Simulation summary

With LAK, we obtain for Fe1 Ni2 Pt1 (P-6m2, hexagonal) (+2.4% [1-100] uniaxial strain) a calculated bandgap energy of 0.00 eV.
Calculations on Hf1 O6 Si2 (C222, orthorhombic) (at p = 3 GPa) with PBEsol yield a calculated bandgap energy of 5.01 eV.
Calculations on Mo2 Re1 S8 W1 (P-6m2, hexagonal) with LDA yield a calculated bandgap energy of 0.00 eV.
In experiments on unstrained PbBr2 (Pnma), the band gap is 4.1 eV (8 K, two-photon excitation spectroscopy). Calculations on PbBr2 (Cmce) (+2% biaxial strain in the (001) plane) with LDA yield a calculated bandgap energy of 2.18 eV.
With vdW-DF2, we obtain for Cu1 Ta1 (Pm-3m, cubic) a calculated bandgap energy of 0.00 eV.
Experiment gives Mg0.5Zn0.5O (alloy) a band gap of 4.5 eV (film). Calculations on MgZnO2 (P4/mmm) with LDA+U yield a calculated bandgap energy of 2.23 eV.
Calculations on tetragonal zirconium oxysulfide (+1.5% equibiaxial strain in (001), other strain components zero) with HSE06@PBE yield a calculated bandgap energy of 2.02 eV.
With PBE0, we obtain for Al1 N2 Sc1 (P3m1, trigonal) (in the unit cell of GaAlN2) a calculated bandgap energy of 5.05 eV.
With r²SCAN, we obtain for Lu3 Sc5 Se1 (P-62m, hexagonal) (in the unit cell of Lu3Sc5Te) a calculated bandgap energy of 0.00 eV.
Calculations on Bi1 Li1 O6 Ti2 (R3, rhombohedral) with PBEsol yield a calculated bandgap energy of 2.70 eV.
With HSE06@PBE, we obtain for Cd1 O2 Sn1 (P4mm, tetragonal) (in the unit cell of SnZnO2) a calculated bandgap energy of 0.99 eV.
With PBE, we obtain for Ga1 N5 Sc4 (R-3m, rhombohedral) (in the unit cell of Sc4InN5) a calculated bandgap energy of 0.41 eV.
With r²SCAN, we obtain for cubic strontium fluoride (Fm-3m, cubic) (-1.5% (001) biaxial strain) a calculated bandgap energy of 7.67 eV.
Calculations on GdGaO3 (C2/m) with HSE06 yield a calculated bandgap energy of 4.29 eV.
Experiment gives ZrS2 (P-3m1) a band gap of 1.78 eV (single crystal, optical absorption). Calculations on ZrS2 (P42/nmc) with AM05 yield a calculated bandgap energy of 0.71 eV.
Measurements on unstrained InSb (cubic, F-43m) find a band gap of 0.18 eV (300 K). With LDA, we obtain for wurtzite indium antimonide (-1.5% (0001) biaxial strain) a calculated bandgap energy of 0.00 eV.